Within r2SCAN+D3(BJ), MoO₂ (molybdenum oxide) [Fm3̄m, cubic] is found to have a volume per atom of 9.9 Å³ per atom. Experiment gives MoO2 (P21/c) a volume of 10.96 Å³/atom (diffraction).
Within DFT (PBE), Ag₂PdO₂ (silver palladium oxide) [Immm, orthorhombic] (8 GPa) is found to have a volume per atom of 13.1 Å³ per atom. Measurements on Ag2PdO2 (Immm) at ambient pressure find a volume of 13.56 Å³/atom (diffraction).